1. Ba₂GaSbO₆ in Fm3̄m: r2SCAN volume 13 Å³/atom
2. NiSi₅P₃ in F222: r2SCAN volume 18 Å³/atom
3. Ra2Pt2Ag in Immm: r2SCAN+rVV10 volume 27 Å³/atom
4. Li₆PCl₃ in P6̄m2: r2SCAN volume 18 Å³/atom
5. Mn2Be3B in P63/mmc: r2SCAN volume 8 Å³/atom
6. Sc₇Ru₆Cl₂ in I4/mmm: r2SCAN+rVV10 volume 17 Å³/atom
7. RbAuH₄ in I4/mcm: PBEsol volume 16 Å³/atom
8. NaTl₂ScBr₆ in Fm3̄m: r2SCAN volume 32 Å³/atom
9. MgSbI₂ in P3̄m1: rev-vdW-DF2 volume 35 Å³/atom
10. Ti3WRe in R3m: r2SCAN volume 16 Å³/atom
11. CaBi in P6₃/mmc, nonmagnetic calculation: r2SCAN volume 34 Å³/atom
12. RbYSe2 in R-3m: r2SCAN+rVV10 volume 30 Å³/atom
13. AgZn₇ in Fm3̄m: r2SCAN volume 15 Å³/atom
14. ScNiC₂ in P4/nmm: r2SCAN volume 10 Å³/atom
15. NaSi₂N₃ in Cmc2₁: r2SCAN volume 11 Å³/atom; vs experiment: volume 10.59 Å³/atom (293 K, diffraction)
16. L11 PtCu in R3̄m: r2SCAN+rVV10 volume 13 Å³/atom
17. Cu₂Al in I4/mmm: r2SCAN volume 12 Å³/atom
18. K₂PtCl₄ in P4/mmm: PBE volume 31 Å³/atom; vs experiment: volume 29.23 Å³/atom (diffraction)
19. Zn₂GaSbSe₂ in P3m1: r2SCAN+rVV10 volume 25 Å³/atom
20. N₃Cl in Cmc2₁: r2SCAN+D4 volume 19 Å³/atom
21. SrZnSi in P6̄m2: PBEsol volume 23 Å³/atom
22. SeBr₂ in Pbcn: r2SCAN+rVV10 volume 29 Å³/atom
23. Cs₃LaCu₂Te₄ in C2/m: r2SCAN+rVV10 volume 38 Å³/atom
24. TlTcO4 in P213: r2SCAN+rVV10 volume 18 Å³/atom
25. YGaAl in P6̄m2: r2SCAN volume 21 Å³/atom
26. Ta₅Mo₂Re in P4/mmm: r2SCAN volume 17 Å³/atom
27. Cu2ZnSbSe4 in I-42m: r2SCAN volume 24 Å³/atom
28. YInS₃ in R3m: r2SCAN+rVV10 volume 25 Å³/atom
29. TaHS in R3̄m: r2SCAN volume 14 Å³/atom
30. CaZrF6 in R-3: r2SCAN+rVV10 volume 16 Å³/atom
31. ZnScGaO₄ in R3m: HSE06 volume 11 Å³/atom
32. Mg(ClO₂)₂ in P2₁: r2SCAN+rVV10 volume 14 Å³/atom